Calculated properties

Crystal, Symmetry, Case, Functional, Remark, Formation energy from the elements [eV atom⁻¹], expt.
AgCu₂Br₃, Cmcm, -, MACE-MPA-0 (machine-learned potential), -, -0.34, -
LaTiAl₂O₆, P3̄m1, -, DFT-PBE, -, -2.87, -
In₄Ga₂P₅As, Pm, -, DFT-PBE, -, -0.27, -
CrB-type CaSi, Cmcm, -, revPBE, doubtful: it includes the strain energy of another functional's geometry, -0.52, "formation enthalpy -99.21 kJ/mol, or -0.5141 eV/atom (powder, 298 K, Knudsen effusion mass spectrometry and microbalance)"
Ni2In-type Co₂Ge, -, -, revPBE, -, -0.06, -
RhPtAl₂, C2/m, -, PW91, -, -0.77, -
BiSbTe₃, R3m, -, rev-vdW-DF2, doubtful: it includes the strain energy of another functional's geometry, -0.17, -
ZnGeTe₂, R3̄m, -, DFT-PBE, -, -0.13, -
NbPtSi, F4̄3m, -, DFT-PBEsol, -, -0.41, -
TiSiC2, P3m1, P3m1 order with 38% unlike pairs, SevenNet-l3i5 (machine-learned potential), -, -0.15, -
H₂O, I4₁/amd, -, rev-vdW-DF2, -, -1.03, "H2O (ice I (hexagonal), P63/mmc): formation enthalpy -292.72 kJ/mol (273 K)"
BaGeO₃, Amm2, -, MACE-MPA-0 (machine-learned potential), -, -2.23, -
RuMo₃Si₈, Cmmm, -, DFT-PBEsol, -, -0.24, -
ScRuFe2O6, R3, -, WC, doubtful: it includes the strain energy of another functional's geometry, -1.85, -
AlTiCN, P4/mmm, -, LAK, doubtful: it includes the strain energy of another functional's geometry, -0.97, -
YC₆, P6₃/mmc, -, DFT-PBEsol, doubtful, -0.09, -